{"compound": "Sc3MgIn", "space_group": "No. 107", "method": "r²SCAN+rVV10", "net magnetic moment [μB per atom]": 0.20}
{"compound": "Ti2SnO6", "space_group": "P-31m", "method": "DD-RSH-CAM with spin-orbit coupling", "calculated excess of the least direct gap over the band gap by DD-RSH-CAM [eV]": 0.47}
{"compound": "β-Nb2N", "system": "(10-10) face", "method": "PBEsol", "work function [eV]": 3.40}
{"compound": "Ba5In4Te4S7", "space_group": "Imm2", "method": "r²SCAN+rVV10", "volume [Å³ per atom]": 31.6, "experiment": "volume = 31.43 Å³/atom (293 K, diffraction)"}